Formula, Symmetry, Functional, Result, lab value
NbSiC2, "P-3m1, #164", rev-vdW-DF2, calculated density 5.113 g/cm3; mean nearest-neighbour (NN) spacing 2.020 Å; a 3.492 Å; c 8.917 Å; Nb-site bond length averaged over the 3 nearest neighbours 2.023 Å, -
Li4GeSiP4, "Amm2, #38", PBEsol, calculated density 2.436 g/cm3; mean nearest-neighbour (NN) spacing 2.376 Å; a 10.23 Å; b-axis length 3.201 Å; c 10.51 Å; Ge-site bond length averaged over the 7 nearest neighbours 2.794 Å, -
HfSSe, P2/m, r2SCAN+D3(BJ), calculated density 6.715 g/cm3; mean nearest-neighbour (NN) spacing 2.583 Å; a 6.083 Å; b-axis length 3.689 Å; c 6.383 Å; β (conventional cell) 91.21 degrees, -
VB2, P63/mmc, r2SCAN, calculated density 4.841 g/cm3; mean nearest-neighbour (NN) spacing 1.872 Å; a 2.934 Å; c 13.35 Å; V-site bond length averaged over the 10 nearest neighbours 2.259 Å, "VB2 (hexagonal, P6/mmm): density = 5.07 g/cm³ (theoretical density)"
ordered SnSe0.5Te0.5, "R-3m, #166", PBEsol, calculated density 6.484 g/cm3; mean nearest-neighbour (NN) spacing 3.019 Å; a 4.323 Å; c 21.08 Å; Sn-site bond length averaged over the 6 nearest neighbours 3.054 Å, -
cubic perovskite SrFeO3, Pm-3m, PBEsol, calculated density 5.816 g/cm3; mean nearest-neighbour (NN) spacing 2.055 Å; a 3.795 Å; Sr-site bond length averaged over the 12 nearest neighbours 2.684 Å, "density = 5.488 g/cm³ (perovskite, from unit-cell volume), a = 3.85 Å"
AgGaS2, "P-4m2, #115", r2SCAN, calculated density 4.687 g/cm3; mean nearest-neighbour (NN) spacing 2.360 Å; a 3.736 Å; c 6.137 Å; minimum nearest-neighbour distance for Ag 2.545 Å, "AgGaS2 (chalcopyrite, I-42d): density = 4.72 g/cm³ (X-ray)"
ordered Zr0.25Hf0.75Si, "Pc, #7", r2SCAN, calculated density 8.985 g/cm3; mean nearest-neighbour (NN) spacing 2.578 Å; a 6.463 Å; b-axis length 6.896 Å; c 6.463 Å; β (conventional cell) 108.5 degrees, -
HfSi4CGe4, "R3m, #160", rev-vdW-DF2, calculated density 5.063 g/cm3; mean nearest-neighbour (NN) spacing 2.265 Å; a 3.722 Å; c 48.67 Å; first-shell ⟨d⟩ at the Hf site 2.067 Å, -
CaGe2, "I4/mmm, #139", PBEsol, calculated density 4.792 g/cm3; mean nearest-neighbour (NN) spacing 2.822 Å; a 3.531 Å; c 10.30 Å; minimum nearest-neighbour distance for Ca 3.079 Å, -
SnGeO4, P-3m1, r2SCAN+rVV10, calculated density 5.885 g/cm3; mean nearest-neighbour (NN) spacing 2.013 Å; a 3.042 Å; c 8.992 Å; O-site bond length averaged over the 3 nearest neighbours 2.013 Å, -
Sr2HfTaO6, "I4/m, #87", PBEsol, calculated density 7.927 g/cm3; mean nearest-neighbour (NN) spacing 2.140 Å; a 5.686 Å; c 8.172 Å; Ta-site bond length averaged over the 6 nearest neighbours 2.010 Å, -